First-principles data

1. cubanite (Fe2CuS3): r²SCAN linear response magnon bandwidth by linear response 234 meV, Curie-Weiss temperature by linear response -766 K, magnon speed by linear response 59.6 km/s
2. cubic AuFeF6 (space group Fm-3m): r²SCAN linear response magnon bandwidth by linear response 410 meV, Curie-Weiss temperature by linear response -554 K, spin-wave stiffness by linear response 1246 meV Å², mean-field Curie temperature by linear response 1072 K
3. tetragonal FeKTe2 (space group I-4m2): r²SCAN linear response magnon bandwidth by linear response 132 meV, Curie-Weiss temperature by linear response -1132 K, magnon speed by linear response 59.5 km/s, mean-field Néel temperature by linear response 1031 K
4. tetragonal CoRbO2 (space group I-42d): r²SCAN linear response magnon bandwidth by linear response 194 meV
5. tetragonal Sr2CuO2Cl2 (SCOC) (space group I4/mmm): r²SCAN linear response magnon bandwidth by linear response 480 meV, Curie-Weiss temperature by linear response -272 K, mean-field Néel temperature by linear response 410 K; vs measured: highest magnon energy 310 meV
6. rhombohedral Os2CaO6 (space group R32): r²SCAN linear response magnon bandwidth by linear response 259 meV, Curie-Weiss temperature by linear response -660 K, magnon speed by linear response 90.9 km/s
7. monoclinic NbMn3Li2O8 (space group C2/m): r²SCAN linear response magnon bandwidth by linear response 61 meV, Curie-Weiss temperature by linear response -136 K, spin-wave stiffness by linear response 193 meV Å², mean-field Curie temperature by linear response 336 K
8. orthorhombic Ca2CuO3 (dicalcium cuprate) (space group Pmmm): r²SCAN linear response magnon bandwidth by linear response 473 meV
9. tetragonal CoNiK2F6 (space group P4/mmm): r²SCAN linear response magnon bandwidth by linear response 102 meV, Curie-Weiss temperature by linear response -314 K, magnon speed by linear response 24.4 km/s, mean-field Néel temperature by linear response 342 K
10. tetragonal CoRa2F6 (space group I4/mmm): r²SCAN linear response magnon bandwidth by linear response 34 meV, Curie-Weiss temperature by linear response -190 K, magnon speed by linear response 15.2 km/s
11. orthorhombic VZnCl4 (space group Pmc2_1): r²SCAN linear response magnon bandwidth by linear response 108 meV, Curie-Weiss temperature by linear response -431 K, magnon speed by linear response 42.4 km/s
12. chalcopyrite-type copper iron diselenide: r²SCAN linear response magnon bandwidth by linear response 136 meV, Curie-Weiss temperature by linear response -1020 K, magnon speed by linear response 56.6 km/s
13. Ni2SeS (space group P-6m2): r²SCAN linear response magnon bandwidth by linear response 326 meV, Curie-Weiss temperature by linear response -551 K, magnon speed by linear response 106.6 km/s
14. tetragonal Pd2KRbF6 (space group P4/mmm): r²SCAN linear response magnon bandwidth by linear response 378 meV, Curie-Weiss temperature by linear response -1022 K, magnon speed by linear response 142.8 km/s
15. tetragonal CoNaN (space group P4_2/mmc): r²SCAN linear response magnon bandwidth by linear response 273 meV, Curie-Weiss temperature by linear response -546 K, magnon speed by linear response 104.3 km/s, mean-field Néel temperature by linear response 1039 K
16. monoclinic TiInCl3 (space group C2/c): r²SCAN linear response magnon bandwidth by linear response 175 meV, magnon speed by linear response 83.1 km/s
17. monoclinic Ru2Cu3LiO6 (space group C2/m): r²SCAN linear response magnon bandwidth by linear response 237 meV, Curie-Weiss temperature by linear response 364 K, magnon speed by linear response 5.1 km/s
18. orthorhombic FeCu4BiPbS6 (space group Pmc2_1): r²SCAN linear response magnon bandwidth by linear response 83 meV, Curie-Weiss temperature by linear response -676 K, magnon speed by linear response 46.7 km/s
19. β-manganous sulfide: r²SCAN linear response magnon bandwidth by linear response 60 meV, Curie-Weiss temperature by linear response -1111 K; vs measured: Curie-Weiss temperature -982 K (β)
20. tetragonal FeNiF6 (space group P4/m): r²SCAN linear response magnon bandwidth by linear response 152 meV, Curie-Weiss temperature by linear response -532 K, magnon speed by linear response 33.3 km/s
21. tetragonal MnLiRbTe2 (space group I-4m2): r²SCAN linear response magnon bandwidth by linear response 33 meV, Curie-Weiss temperature by linear response -285 K, magnon speed by linear response 15.3 km/s
22. K2CoFe2O6 (space group C222): r²SCAN linear response magnon bandwidth by linear response 260 meV, Curie-Weiss temperature by linear response -1884 K, magnon speed by linear response 82.9 km/s
23. tetragonal FeCsO2 (space group I-42d): r²SCAN linear response magnon bandwidth by linear response 198 meV, Curie-Weiss temperature by linear response -1626 K, magnon speed by linear response 63.2 km/s
24. rhombohedral Os2SrO6 (space group R32): r²SCAN linear response magnon bandwidth by linear response 297 meV, Curie-Weiss temperature by linear response -674 K, magnon speed by linear response 94.5 km/s
25. cubic CoS (cobaltous sulfide) (space group F-43m): r²SCAN linear response magnon bandwidth by linear response 122 meV, Curie-Weiss temperature by linear response -759 K, magnon speed by linear response 43.4 km/s; vs measured: CoS (P63/mmc): Curie-Weiss temperature -645 K
26. Ca2CuO2Cl2 (space group I4/mmm): r²SCAN linear response magnon bandwidth by linear response 527 meV, Curie-Weiss temperature by linear response -274 K, magnon speed by linear response 169.3 km/s; vs measured: highest magnon energy 320 meV (at 15 K, by resonant inelastic x-ray scattering, on a single crystal)
27. orthorhombic V2MgTe2Se (space group Ama2): r²SCAN linear response magnon bandwidth by linear response 113 meV, Curie-Weiss temperature by linear response -344 K, magnon speed by linear response 41.4 km/s
28. orthorhombic MnLi2N2 (space group Ibam): r²SCAN linear response magnon bandwidth by linear response 526 meV, Curie-Weiss temperature by linear response -2090 K, magnon speed by linear response 200.1 km/s
29. tetragonal ZnFeRbP2 (space group I-4m2): r²SCAN linear response magnon bandwidth by linear response 208 meV, Curie-Weiss temperature by linear response -1179 K, magnon speed by linear response 87.2 km/s
30. AuVF6 (space group P2/m): r²SCAN linear response magnon bandwidth by linear response 467 meV, Curie-Weiss temperature by linear response -68 K, magnon speed by linear response 55.0 km/s
31. rhombohedral VTiO3 (space group R-3): r²SCAN linear response magnon bandwidth by linear response 196 meV
32. cubic Ir2CoS4 (space group Fd-3m): r²SCAN linear response magnon bandwidth by linear response 45 meV, Curie-Weiss temperature by linear response -211 K, magnon speed by linear response 22.7 km/s